DFT results

GGA-PBE run on B1 titanium(IV) carbide (001), 10.8 Å film finished: workfunction = 4.6 eV [experiment: work function 3.8 eV ((001) face, experiment quoted from Oshima et al.)]
DFT-LDA run on MoSeTe (space group Pmn21, #31), atomically thin sheet, 2 layers (remark: doubtful) finished: workfunction = 4.6 eV
GGA-PBEsol run on PtNiSi2, (110) film, about 9 Å thick finished: workfunction = 4.9 eV
rSCAN run on CuTe (cupric telluride), atomically thin sheet finished: workfunction = 4.7 eV
RPBE run on In (indium metal) (space group R-3m, #166), (10-11)-oriented surface, 5.8 Å film finished: workfunction = 3.8 eV [experiment: In (tetragonal, I4/mmm): work function 4.12 eV]
r²SCAN run on Janus PtSSe, atomically thin sheet, 3 layers (remark: doubtful) finished: workfunction = 5.8 eV
GGA-PBE run on YInN2 (space group P4/mmm), (110) surface, 7.1 Å film finished: workfunction = 3.7 eV
DFT-LDA run on orthorhombic manganese monophosphide (001) (space group Pnma, #62), 11.7 Å film finished: workfunction = 5.0 eV
GGA-PBE run on Ti2GaSeS2 (space group C2), (100) surface, 10.6 Å film finished: workfunction = 3.9 eV
MS2 run on Si2CGe (11-20) (space group P3m1, #156), 5.1 Å film finished: workfunction = 5.0 eV
GGA-PBEsol run on arsenopyrite-type RuSbS (001), 11.5 Å film finished: workfunction = 4.7 eV
PBE+D3(BJ) run on Bi2Sb4Te9, neutral Sb vacancy defect (site 1 of 4) in a sheet, 30-atom cell finished: workfunction = 5.2 eV
r²SCAN run on EuSrO2 (110) (space group P4/mmm, #123), 10.3 Å film (remark: doubtful) finished: workfunction = 2.2 eV
GGA-PBE run on ordered Ta0.5Nb0.5N (11-20) (space group P-6m2, #187), 7.4 Å film finished: workfunction = 4.0 eV
GGA-PBE run on TiPtSe3Te, substitutional As on the Te site in a sheet, 25% As (remark: doubtful) finished: workfunction = 4.7 eV
GGA-PBEsol run on half-Heusler MgPtSb (110), 9.0 Å film finished: workfunction = 4.2 eV
PW91 run on WGeSi (space group I4mm), (110) surface, 11.5 Å film finished: workfunction = 4.4 eV
r²SCAN run on IrPt, (010) thin film, about 8 Å thick, with Ni for the outermost Ir (remark: doubtful) finished: workfunction = 5.1 eV
PW91 run on fluorite-type cobalt disilicide (110) (space group Fm-3m, #225), 7.5 Å film finished: workfunction = 5.0 eV [experiment: CoSi2 (Fm-3m): work function 4.4 eV (approximate mid-value of reported values)]
r²SCAN run on AgCuAl, (100) thin film, about 8 Å thick, with Ni for the outermost Ag finished: workfunction = 4.3 eV
GGA-PBEsol run on C40 tantalum disilicide (0001), 8.8 Å film finished: workfunction = 4.5 eV [experiment: TaSi2 (P6222): work function 4.71 eV (298 K)]
DFT-LDA run on Fe (space group Fm-3m), (111) surface, 15.7 Å film (remark: doubtful) finished: workfunction = 5.5 eV [experiment: Fe (Im-3m): work function 4.81 eV ((111) face)]
GGA-PBE run on Ni2GaAs (space group Pmn21), (100) surface, 3.4 Å film finished: workfunction = 4.5 eV
r²SCAN run on zinc blende tantalum(IV) carbide (110), 5.1 Å film finished: workfunction = 4.0 eV [experiment: TaC (Fm-3m): work function 3.7 eV (approximate, in vacuum)]
WC run on MnBi (manganese bismuthide) (space group P63/mmc, #194), (10-10)-oriented surface, 11.2 Å film finished: workfunction = 4.3 eV
GGA-PBE run on Mo2Fe (001) (space group Fmmm, #69), 19.3 Å film finished: workfunction = 4.9 eV
GGA-PBE run on W3Ni (111) (space group Pm-3m, #221), 4.5 Å film finished: workfunction = 4.7 eV
GGA-PBE run on GeBi2Te4, substitutional As on the Te site (next to 3 Bi) in a sheet, 1 in 16 (remark: doubtful) finished: workfunction = 4.9 eV
r²SCAN run on HfZrN (100) (space group Pmn21, #31), 6.5 Å film finished: workfunction = 3.1 eV
GGA-PBE run on NbW3Ti2C6 (space group C2/m), (010) surface, 4.6 Å film finished: workfunction = 4.2 eV
GGA-PBE run on RuNiSi2 (001) (space group P21, #4), 9.1 Å film finished: workfunction = 4.5 eV
AM05 run on ordered Hf0.5Ti0.5Si2 (010) (space group Amm2, #38), 5.4 Å film finished: workfunction = 4.2 eV